First-principles data

Within LDA, orthorhombic nickel germanide (Pnma, orthorhombic) (uniaxially strained by -1% along [001]) is found to have a cell length a of 5.250 Å, a b-axis lattice constant of 3.441 Å, a c lattice constant of 5.616 Å, a density ρ of 8.596 g/cm^3, a mean nearest-neighbour distance of 2.297 Å and a minimum distance from Ge to its nearest neighbors of 2.297 Å. As measured, NiGe (Pnma) has a = 5.381, b = 3.428, c = 5.811 Å (diffraction, on the paper's own axes).
Within r2SCAN, Rh$_{5}$B$_{4}$ (P6$_{3}$/mmc, hexagonal) (at 20 GPa) is found to have a cell length a of 3.271 Å, a c lattice constant of 19.65 Å, a density ρ of 10.17 g/cm^3, a mean nearest-neighbour distance of 2.089 Å, a minimum distance from Rh to its nearest neighbors of 2.043 Å and a longest Rh bond length in the first coordination shell of 2.235 Å. In the lab, Rh5B4 (hexagonal, P63/mmc) at ambient pressure shows a = 3.306, c = 20.394 Å and a density of 9.6 g/cm³ (theoretical density from lattice).
Within PBE, YSbTe$_{4}$ (P-6m2, hexagonal) is found to have a cell length a of 4.359 Å, a c lattice constant of 12.42 Å, a density ρ of 5.861 g/cm^3, a mean nearest-neighbour distance of 3.090 Å, a minimum distance from Te to its nearest neighbors of 3.051 Å and a longest Te bond length in the first coordination shell of 3.129 Å.
MnTe2 (Pa-3) was studied in LDA, where its cell length a equals 6.262 Å, its density ρ equals 8.391 g/cm^3 and its mean nearest-neighbour distance equals 2.580 Å.
SnGe$_{5}$N$_{8}$ (R-3m, rhombohedral) was studied in PBE, where its cell length a equals 5.967 Å, its c lattice constant equals 14.76 Å, its density ρ equals 6.502 g/cm^3, its mean nearest-neighbour distance equals 1.966 Å, its minimum distance from Ge to its nearest neighbors equals 1.913 Å and its longest Ge bond length in the first coordination shell equals 2.055 Å.
TeSe (P4/mmm, tetragonal) (uniaxially strained by -2.25% along [110]) was studied in PBEsol, where its cell length a equals 4.165 Å, its c lattice constant equals 3.005 Å, its density ρ equals 6.585 g/cm^3, its mean nearest-neighbour distance equals 2.897 Å, its minimum distance from Te to its nearest neighbors equals 2.897 Å and its longest Te bond length in the first coordination shell equals 3.005 Å.
Li$_{8}$PtO$_{6}$ (R-3, rhombohedral) was studied in PBEsol, where its cell length a equals 5.405 Å, its c lattice constant equals 14.93 Å, its density ρ equals 4.570 g/cm^3, its mean nearest-neighbour distance equals 1.915 Å, its minimum distance from O to its nearest neighbors equals 1.873 Å and its longest O bond length in the first coordination shell equals 2.338 Å. Experiment gives Li8PtO6 (R-3) a = 5.415, c = 15.014 Å (X-ray diffraction).
KInOSe (Pmm2, orthorhombic) was studied in PBEsol, where its cell length a equals 3.584 Å, its b-axis lattice constant equals 4.180 Å, its c lattice constant equals 6.824 Å, its density ρ equals 4.044 g/cm^3, its mean nearest-neighbour distance equals 2.356 Å and its minimum distance from In to its nearest neighbors equals 2.125 Å.